TM run on In2GaAl4P7 in #44, neutral aluminum-on-indium antisite defect (Al_In), 28-atom cell finished: calculated widest gap near the Fermi level = 1.384 eV, calculated gap between filled and empty levels = 1.384 eV
r2SCAN+D3(BJ)-ATM run on AgCN4H4 in #2, substitutional mercury impurity at the silver site (Hg_Ag), 1 in 4 finished: calculated widest gap near the Fermi level = 2.100 eV, calculated gap between filled and empty levels = 0.000 eV
GAM run on CdAl2SnO6 in R3, Tl substituting for Cd, 1 in 7 (remark: doubtful: the moment doesn't fit the electron count, so bands are partly filled on this k-mesh) finished: calculated widest gap near the Fermi level = 2.033 eV, calculated gap between filled and empty levels = 0.000 eV
DFT-r2SCAN run on Lu2AlNbO7 in Cm, neutral O vacancy (site 3 of 5), 33-atom cell finished: calculated widest gap near the Fermi level = 2.095 eV, calculated gap between filled and empty levels = 2.095 eV
DFT-r2SCAN run on MgSiO3 post-perovskite, substitutional scandium impurity at the magnesium site (Sc_Mg), 1 in 6 finished: calculated widest gap near the Fermi level = 4.911 eV, calculated gap between filled and empty levels = 0.704 eV; vs experimental value: undoped MgSiO3 (enstatite, Pbca): band gap 8.8 eV (300 K, normal-incidence specular reflectance)
DFT-HSE06 run on Cd2Hg3Zn2Te7 in #8, substitutional selenium impurity at the tellurium site (Se_Te) (site 3 of 7), 1 in 21 finished: calculated widest gap near the Fermi level = 0.553 eV, calculated gap between filled and empty levels = 0.553 eV
TASK run on Pb3CdSnTe5 in #8 finished: calculated widest gap near the Fermi level = 0.725 eV, calculated gap between filled and empty levels = 0.725 eV
PBE0 run on 2H-WTe2, substitutional titanium impurity at the tungsten site (Ti_W), 12.5% Ti (remark: doubtful: a hybrid seldom loses a moment, so this one has probably kept a false state from its start) finished: calculated widest gap near the Fermi level = 1.000 eV, calculated gap between filled and empty levels = 1.000 eV, net spin moment of the cell = 0.000 μB, largest spin moment on one atom = 0.000 μB; vs experimental value: WTe2 (Pmn21): band gap 0.07 eV (nanostructure, 1 layer, micro-focus laser ARPES at 30-40 K)